Ni2AlCo2 (C2/m) | EAM (force field) | atomic volume 12.0 Å^3/atom
Ti4Al (I4/m) | GGA-PBEsol | atomic volume 16.3 Å^3/atom
gamma-MoC (P-6m2), +3% isotropic strain within the (10-10) plane | r²SCAN | atomic volume 10.8 Å^3/atom
AlInN2 (R3m) | r²SCAN | atomic volume 12.9 Å^3/atom
PdRbH3 (P63/mmc) | GGA-PBEsol | atomic volume 15.9 Å^3/atom
Al3GaAsSb3 (R3m), +3% [1-100] uniaxial strain | GGA-PBEsol | atomic volume 27.8 Å^3/atom
CdNa4N2 (R-3m) | GGA-PBEsol | atomic volume 17.3 Å^3/atom
Mg2HgZn2Te5 (I-4m2), at 1.5 GPa | GGA-PBEsol | atomic volume 30.3 Å^3/atom
Ba4SeTe3 (Pmmm) | r²SCAN | atomic volume 42.2 Å^3/atom
ZrSc2S4 (Cmmm) | GGA-PBEsol | atomic volume 19.0 Å^3/atom
antiperovskite Co4N | vdW-DF-cx | atomic volume 10.1 Å^3/atom
MoB2 (P63/mmc) | r²SCAN | atomic volume 9.1 Å^3/atom; vs experiment: MoB2 (P6/mmm): volume = 8.27 Å³/atom (diffraction)
TiMgN2 (R-3m), external pressure of 3 GPa | r²SCAN | atomic volume 9.6 Å^3/atom
YMn2GeSi (I4mm) | HSE12s (remark: doubtful) | atomic volume 18.9 Å^3/atom
Cu3Ti (Pmmn) | HSE12 | atomic volume 12.9 Å^3/atom
NbMoCN (R3m) | TPSS | atomic volume 11.0 Å^3/atom